At the OFR2 level, Ti2AlC MAX phase (P63/mmc) shows a V/N of 13.7 Å3/atom.
According to GGA-PBE, alpha-MgH2 (P42/mnm) has a V/N of 10.2 Å3/atom. Experiment gives it a volume of 10.27 Å³/atom (diffraction).
According to GGA-PBE, hexagonal Na3Sb (P63/mmc) has a V/N of 29.8 Å3/atom. Experimentally, Na3Sb (P63/mmc) has a volume of 29.48 Å³/atom (diffraction).
At the HSE06 level, YCd$_4$O$_{10}$B$_3$ (Cm) shows a V/N of 11.9 Å3/atom. Measurements on YCd4O10B3 (Cm) find a volume of 11.94 Å³/atom (293 K, diffraction).